CsTlIBr (P4/mmm) / LDA / bulk modulus K: 18 GPa
SrAlGeH (P3m1) / PET-OMat-S+D3(BJ) (machine-learned potential) / bulk modulus K: 53 GPa
HfTiN2 (Pmmn) / PBE / bulk modulus K: 258 GPa
titanium iridium silicide (Ti7IrSi8) (Pm) / MACE-MPA-0 (machine-learned potential) / bulk modulus K: 146 GPa
fcc Pd / PBE / bulk modulus K: 173 GPa [experiment: bulk modulus 195 GPa]
sodium titanium oxide (Na2TiO3) (Immm) / PBEsol / bulk modulus K: 113 GPa
BaMgSTe (R3m) / SevenNet-l3i5+D3(BJ) (machine-learned potential) / bulk modulus K: 48 GPa
yttrium aluminum gallium nitride (YAl3Ga2N6) (P3m1) / MACE-MPA-0 (machine-learned potential) / bulk modulus K: 209 GPa
CsCl-type LuAu / PET-MAD-S 1.6 (machine-learned potential) / bulk modulus K: 95 GPa
indium gallium aluminum nitride (InGaAlN3) (Cm) / PET-OMat-S (machine-learned potential) / bulk modulus K: 154 GPa
GeSi4C4Sn (P3m1) / SevenNet-0 (machine-learned potential) / bulk modulus K: 146 GPa
strontium cadmium selenide (SrCd3Se4) (Pm-3m) / PET-OMat-S (machine-learned potential) / bulk modulus K: 53 GPa
sodium palladium arsenide (Na2PdAs2) (Cmcm) / PET-OMat-S (machine-learned potential) / bulk modulus K: 25 GPa
YLuSi2O7 (C2/m) / MACE-MPA-0 (machine-learned potential) / bulk modulus K: 142 GPa
ordered Zr0.5Ti0.5N (P4/mmm) / PET-OMat-S (machine-learned potential) / bulk modulus K: 255 GPa
ordered InAs0.5Sb0.5 (P-4m2) / PET-OMAD-S (machine-learned potential) / bulk modulus K: 45 GPa
HfZrSiN3 (P3m1) / SevenNet-l3i5 (machine-learned potential) / bulk modulus K: 227 GPa
zinc-blende GaSb / rev-vdW-DF2 / bulk modulus K: 43 GPa [experiment: bulk modulus 57 GPa]
diamond-cubic Ge, under an applied pressure of 8 GPa / PBE / bulk modulus K: 95 GPa [experiment: Ge (diamond, Fd-3m) at ambient pressure: bulk modulus 76 GPa]
intermetallic Sc4Ru2InAl (Pmmm) / PET-OMat-S (machine-learned potential) / bulk modulus K: 97 GPa
CsCl-type ScCu / PBE / bulk modulus K: 88 GPa
InGa2N2As (Cm) / PET-MAD-S 1.6 (machine-learned potential) / bulk modulus K: 118 GPa
ordered Nb3Al0.5In0.5 (Pm-3) / PET-OMat-S (machine-learned potential) / bulk modulus K: 142 GPa
indium arsenide (InAs) (P63/mmc) / PET-MAD-S 1.6 (machine-learned potential) / bulk modulus K: 67 GPa [experiment: InAs (zincblende, F-43m): bulk modulus 60 GPa]
calcium gold arsenide (CaAuAs) (P63/mmc) / PBEsol / bulk modulus K: 69 GPa
TaNbC2 (P4/mmm) / PET-OMAD-S (machine-learned potential) / bulk modulus K: 290 GPa
strontium indium germanide (SrInGe) (Pnma) / MACE-MPA-0 (machine-learned potential) / bulk modulus K: 36 GPa
platinum sulfide (PtS2) (P-3m1) / PBE+D3(BJ) / bulk modulus K: 61 GPa
tantalum tungsten nitride (Ta5WN6) (Cm) / PET-OMAD-S (machine-learned potential) / bulk modulus K: 308 GPa
intermetallic PtPb2 (P31m) / SevenNet-l3i5 (machine-learned potential) / bulk modulus K: 26 GPa
copper aluminum telluride (CuAlTe2) (R-3m) / PET-MAD-S 1.6 (machine-learned potential) / bulk modulus K: 63 GPa
titanium nitride (TiN) (Fm-3m), same cell size and shape as HfN / SevenNet-0 (machine-learned potential) / bulk modulus K: 101 GPa [experiment: unstrained TiN (cubic, Fm-3m): bulk modulus 325 GPa]